{"compound": "Cu2SiTe3", "space_group": "No. 36", "method": "r2SCAN", "calculated minimum vertical band gap [eV]": 0.856}
{"compound": "Be3CdZn2Te6", "space_group": "No. 156", "method": "PBEsol", "electron band mass [m_0]": 0.33}
{"compound": "TaNb2CN2", "space_group": "No. 8", "method": "LDA", "density of states within about 0.2 eV of the Fermi energy [states/eV per atom]": 0.461}
{"compound": "B3 aluminum arsenide", "system": "-1% biaxial strain parallel to (111)", "method": "PBEsol", "remark": "without LO-TO splitting", "top zone-centre optical mode [cm^-1]": 360, "experimental value": "unstrained AlAs (zinc blende, F-43m): highest zone-centre phonon 363 cm⁻¹ (Raman)"}
{"compound": "Sc2TiAl", "space_group": "No. 225", "method": "HSE06", "remark": "doubtful", "E_form [eV per atom]": -0.30}
{"compound": "Cd6Zn2SSe7", "space_group": "No. 156", "method": "BEEF-vdW", "V/N [Å^3/atom]": 28.4}
{"compound": "ScAuO2", "space_group": "No. 194", "system": "+1% (0001) biaxial strain, out-of-plane dimension fixed", "method": "AM05", "electron band mass [m_0]": 0.59}
{"compound": "Ga3AlSb2PN", "space_group": "No. 6", "method": "BEEF-vdW", "density of states within about 0.4 eV of the Fermi energy [states/eV per atom]": 0.128, "alloy formation enthalpy from the Pmm2 parent compounds Ga3AlSb3N and Ga3AlP3N [meV/atom]": 15.11}
{"compound": "HfZr3CN2", "space_group": "Imm2", "method": "r2SCAN", "V/N [Å^3/atom]": 14.0}
{"compound": "RuW2C2N", "space_group": "No. 38", "method": "SOGGA", "E_form [eV per atom]": -0.09}
{"compound": "HgZn3SeTe3", "space_group": "R3m", "system": "at 2 GPa", "method": "HSE06", "calculated electronic band gap [eV]": 0.77}
{"compound": "CaAl2O4", "space_group": "P21/m", "system": "+2.4% uniaxial strain along [100]", "method": "PBEsol", "ΔE vs. the undeformed cell [meV/atom]": 6.841, "σ_uniaxial (tensile > 0) [GPa]": 8.721}